Calculated properties

With PBEsol, we obtain for GeSi2 (space group C2/m) (+1.5% biaxial strain in the (001) plane) a lattice parameter a of 13.12 angstrom, a lattice parameter b of 3.967 angstrom, a cell length c of 5.468 angstrom, a mass per unit volume of 3.329 g cm⁻³, a mean NN distance of 2.383 angstrom and a minimum distance from Ge to its nearest neighbors of 2.417 angstrom.

Calculations on antimony trisulfide (space group R3̄m) (ε_biax = +1.2% in the (0001) plane) with PBE+D3(BJ) yield a lattice parameter a of 3.925 angstrom, a cell length c of 26.84 angstrom, a mass per unit volume of 4.725 g cm⁻³, a mean NN distance of 2.715 angstrom, a minimum distance from Sb to its nearest neighbors of 2.675 angstrom and a longest Sb–X distance (X = first-shell neighbor) of 2.878 angstrom. Experiment gives unstrained Sb2S3 (Pnma) a density of 4.6 g/cm³ (293 K).

With PBEsol, we obtain for monoclinic zirconia (space group P2₁/c) (uniaxially strained by +1.5% along [010]) a lattice parameter a of 5.091 angstrom, a lattice parameter b of 5.290 angstrom, a cell length c of 5.255 angstrom, a mass per unit volume of 5.861 g cm⁻³, a mean NN distance of 2.088 angstrom and a minimum distance from Zr to its nearest neighbors of 2.056 angstrom. When ZrO2 (P21/c) is measured, a = 5.148, b = 5.203, c = 5.316 Å (on the paper's own axes). When unstrained ZrO2 (monoclinic, P21/c) is measured, the density is 5.73 g/cm³.

Calculations on LiLa₂RuO₆ (space group P2₁/c) (ε_biax = -2.25% in the (010) plane) with PBE yield a lattice parameter a of 5.438 angstrom, a lattice parameter b of 5.962 angstrom, a cell length c of 9.408 angstrom, a mass per unit volume of 6.417 g cm⁻³, a mean NN distance of 2.061 angstrom and a minimum distance from Ru to its nearest neighbors of 1.957 angstrom. In the lab, LiLa2RuO6 (P21/c) shows a = 5.556, b = 5.598 Å (powder, 300 K, neutron diffraction, on the paper's own axes).

Calculations on WMo (space group Cmmm) (-2% biaxial strain in the (010) plane) with PBE yield a lattice parameter a of 3.107 angstrom, a lattice parameter b of 4.573 angstrom, a cell length c of 4.402 angstrom, a mass per unit volume of 14.86 g cm⁻³, a mean NN distance of 2.694 angstrom and a minimum distance from W to its nearest neighbors of 2.694 angstrom.

Calculations on GeBiSbTe₄ (space group I4̄m2) with PBE yield a lattice parameter a of 6.182 angstrom, a cell length c of 12.15 angstrom, a mass per unit volume of 6.535 g cm⁻³ and a mean NN distance of 3.049 angstrom.

With PBE, we obtain for 3C-silicon carbide (10 GPa) a lattice parameter a of 4.316 angstrom, a mass per unit volume of 3.312 g cm⁻³, a mean NN distance of 1.869 angstrom, a minimum distance from C to its nearest neighbors of 1.869 angstrom, a longest C–X distance (X = first-shell neighbor) of 1.869 angstrom and a (V − V0)/V0 of -4.242 %. In experiments on SiC (3C, F-43m) at ambient pressure, a = 4.36 Å (300 K). In experiments on SiC (β, cubic, F-43m) at ambient pressure, the density is 3.21 g/cm³ (theoretical).

With LDA, we obtain for Pt₃PdGeSi₃ (space group Pm) (uniaxially strained by -1% along [100]) a lattice parameter a of 5.514 angstrom, a lattice parameter b of 3.599 angstrom, a cell length c of 5.976 angstrom, a mass per unit volume of 11.88 g cm⁻³, a mean NN distance of 2.416 angstrom and a minimum distance from Pt to its nearest neighbors of 2.395 angstrom.

With PBEsol, we obtain for VOSe (space group Pmn2₁) a lattice parameter a of 3.101 angstrom, a lattice parameter b of 5.445 angstrom, a cell length c of 5.163 angstrom, a mass per unit volume of 5.558 g cm⁻³ and a mean NN distance of 2.059 angstrom.

Calculations on RbCrGeO₄ (space group P6₃) with PBE+U yield a lattice parameter a of 5.465 angstrom and a cell length c of 9.843 angstrom.

Calculations on CuSn₄AuBi₄ (space group C2) with PBE yield a lattice parameter a of 6.680 angstrom, a lattice parameter b of 12.66 angstrom, a cell length c of 6.607 angstrom, a mass per unit volume of 9.338 g cm⁻³, a mean NN distance of 2.889 angstrom and a cell angle beta (conventional cell) of 90.01 degrees.

With PBEsol, we obtain for Ga (space group Cmce) (-1% uniaxial strain along [010]) a lattice parameter a of 4.565 angstrom, a lattice parameter b of 7.556 angstrom, a cell length c of 4.484 angstrom, a mass per unit volume of 5.988 g cm⁻³, a mean NN distance of 2.484 angstrom and a minimum distance from Ga to its nearest neighbors of 2.484 angstrom. As measured, Ga (Cmce) has a = 4.511, b = 7.645, c = 4.517 Å (diffraction, on the paper's own axes). As measured, unstrained Ga (Cmce) has a density of 5.93 g/cm³ (293 K).

Calculations on InSn5 (space group F222) (-1% biaxial strain in the (001) plane) with PBE yield a lattice parameter a of 3.195 angstrom, a lattice parameter b of 8.273 angstrom, a cell length c of 25.44 angstrom, a mass per unit volume of 6.998 g cm⁻³, a mean NN distance of 3.058 angstrom and a minimum distance from In to its nearest neighbors of 3.080 angstrom.

With PBEsol, we obtain for TaVO₅ (space group P2/m) (5 GPa) a lattice parameter a of 3.742 angstrom, a lattice parameter b of 3.603 angstrom, a cell length c of 12.41 angstrom, a mass per unit volume of 6.222 g cm⁻³, a mean NN distance of 1.822 angstrom and a minimum distance from V to its nearest neighbors of 1.722 angstrom.

With PBE+D3(BJ), we obtain for VSn4S9Se (space group P3m1) (-2.4% biaxial strain in the (0001) plane) a lattice parameter a of 3.522 angstrom, a cell length c of 29.39 angstrom, a mass per unit volume of 4.698 g cm⁻³, a mean NN distance of 2.523 angstrom, a minimum distance from V to its nearest neighbors of 2.385 angstrom and a longest V–X distance (X = first-shell neighbor) of 2.555 angstrom.

With PBEsol, we obtain for lithium hexafluorotitanate (space group P4₂/mnm) a lattice parameter a of 4.642 angstrom, a cell length c of 8.921 angstrom, a mass per unit volume of 3.037 g cm⁻³, a mean NN distance of 1.904 angstrom, a minimum distance from Ti to its nearest neighbors of 1.871 angstrom and a longest Ti–X distance (X = first-shell neighbor) of 1.879 angstrom. As measured, it has a = 4.63, c = 8.935 Å (diffraction).

With PBE, we obtain for aluminum tantalate (space group C2/m) (uniaxially strained by +1.5% along [010]) a lattice parameter a of 12.20 angstrom, a lattice parameter b of 3.869 angstrom, a cell length c of 6.495 angstrom, a mass per unit volume of 6.179 g cm⁻³, a mean NN distance of 1.883 angstrom and a minimum distance from Al to its nearest neighbors of 1.832 angstrom. Experimentally, AlTaO4 (C2/m) has a = 12.135, b = 3.776, c = 6.449 Å (database entry for the structure in Z. Anorg. Allg. Chem. 596, on the paper's own axes). Experimentally, unstrained AlTaO4 (alumotantite, Pbcn) has a density of 7.47 g/cm³.

Calculations on In2GaAlAs2P2 (space group Pmm2) with LDA yield a lattice parameter a of 4.043 angstrom, a lattice parameter b of 8.091 angstrom, a cell length c of 11.47 angstrom, a mass per unit volume of 4.764 g cm⁻³, a mean NN distance of 2.438 angstrom and a minimum distance from Al to its nearest neighbors of 2.384 angstrom.

With r²SCAN, we obtain for W3Mo5N8 (space group P-3m1) (-1% biaxial strain in the (0001) plane) a lattice parameter a of 2.822 angstrom, a cell length c of 23.09 angstrom, a mass per unit volume of 11.93 g cm⁻³, a mean NN distance of 2.151 angstrom, a minimum distance from W to its nearest neighbors of 2.120 angstrom and a longest W–X distance (X = first-shell neighbor) of 2.211 angstrom.

Calculations on YLuAl2O6 (space group P-3m1) (+3.6% uniaxial strain along [0001]) with r²SCAN yield a lattice parameter a of 3.369 angstrom, a cell length c of 11.85 angstrom, a mass per unit volume of 5.899 g cm⁻³, a mean NN distance of 1.950 angstrom, a minimum distance from Al to its nearest neighbors of 1.854 angstrom and a longest Al–X distance (X = first-shell neighbor) of 1.945 angstrom.

Calculations on Na4SeSO8 (space group F222) (-3.6% uniaxial strain along [100]) with r²SCAN yield a lattice parameter a of 5.768 angstrom, a lattice parameter b of 10.05 angstrom, a cell length c of 12.51 angstrom, a mass per unit volume of 3.030 g cm⁻³, a mean NN distance of 1.778 angstrom and a minimum distance from Na to its nearest neighbors of 2.293 angstrom.

With PBEsol, we obtain for w-aluminum nitride (uniaxially strained by +2.4% along [112̄0]) a lattice parameter a of 3.115 angstrom, a cell length c of 4.957 angstrom, a mass per unit volume of 3.218 g cm⁻³, a mean NN distance of 1.895 angstrom, a minimum distance from N to its nearest neighbors of 1.895 angstrom and a longest N–X distance (X = first-shell neighbor) of 1.906 angstrom. In experiments on unstrained AlN (hexagonal, P63mc), the density is 3.28 g/cm³. In experiments on unstrained AlN (wurtzite, P63mc), a = 3.112 Å (300 K).

With PBE, we obtain for Ti2NbN3 (space group P-3m1) (+2.4% biaxial strain in the (0001) plane) a lattice parameter a of 3.108 angstrom, a cell length c of 7.362 angstrom, a mass per unit volume of 6.220 g cm⁻³, a mean NN distance of 2.158 angstrom, a minimum distance from N to its nearest neighbors of 2.142 angstrom and a longest N–X distance (X = first-shell neighbor) of 2.215 angstrom.

With PBEsol, we obtain for ordered LiTa₀.₅Nb₀.₅O₃ (space group R3̄) (ε_biax = +2.4% in the (0001) plane) a lattice parameter a of 5.290 angstrom, a cell length c of 13.50 angstrom, a mass per unit volume of 5.844 g cm⁻³, a mean NN distance of 2.003 angstrom, a minimum distance from Nb to its nearest neighbors of 1.988 angstrom and a longest Nb–X distance (X = first-shell neighbor) of 1.988 angstrom.